Calculated properties

Rb2Zn2AsSb in P-6m2 by PBEsol -> calculated band gap E_g 0.00 eV
LaNbO4 in I41/amd by r2SCAN -> atomic volume 16.5 A^3/atom; vs lab value: LaNbO4 (C2/c): volume = 13.85 Å³/atom (diffraction)
Ag2CuSn in Imm2 by HSE06 -> calculated band gap E_g 0.00 eV
C5Sn3Ti2 in R3m by r2SCAN -> m_e* 0.74 m_e